DFT results

We ran PBE0@PBE on Zn2SSe (P-4m2) (+4.5% biaxial strain in the (001) plane) and found that its calculated smallest direct gap is 3.181 eV.

When tetragonal LiBeSb (P4/nmm) is calculated with GW (G0W0 from PBE), the calculated smallest direct gap is 1.417 eV.

We ran HSE06@PBE on w-AlN (+1.5% axial strain in the [1-100] direction) and found that its calculated smallest direct gap is 5.415 eV. As measured, unstrained AlN (wurtzite, P63mc) has a band gap of 6.2 eV (298 K).

We ran HSE06@PBE on fluorite CdF2 (Fm-3m) (+1.6% biaxial strain in the (001) plane) and found that its calculated smallest direct gap is 5.519 eV. In the lab, unstrained CdF2 (Fm-3m) shows a smallest direct gap of 8.4 eV.

We ran PBE0@PBE on trigonal SiC (P3m1) (+1.5% equibiaxial strain in (0001), other strain components zero) and found that its calculated smallest direct gap is 4.020 eV. Experimentally, unstrained SiC (cubic, F-43m) has a smallest direct gap of 6.0 eV (300 K).

We ran GLLB-SC on rhombohedral NaTaN2 (R-3m) and found that its calculated smallest direct gap is 3.305 eV.

When GaAlN2 (P3m1) (+2.4% biaxial strain in the (0001) plane, other dimensions held) is calculated with DFT (PBEsol), the calculated smallest direct gap is 2.474 eV.

When cubic InP (F-43m) (-0.5% axial strain in the [111] direction) is calculated with PBE+D3(BJ), the calculated smallest direct gap is 0.631 eV. In experiments on unstrained InP (zinc blende, F-43m), the band gap is 1.34 eV (300 K).

We ran B3LYP on zincblende Si0.5Ge0.5 (F-43m) and found that its calculated smallest direct gap is 3.012 eV.

We ran HSE06@PBE on fluorite CaF2 and found that its calculated smallest direct gap is 9.790 eV. As measured, it has a smallest direct gap of 12.1 eV (far-UV reflectance).

When LiBC (P63/mmc) is calculated with DFT (PBE), the calculated smallest direct gap is 1.358 eV.

We ran HSE06@PBE on trigonal AlBN2 (P3m1) (-1.5% axial strain in the [1-100] direction) and found that its calculated smallest direct gap is 6.555 eV.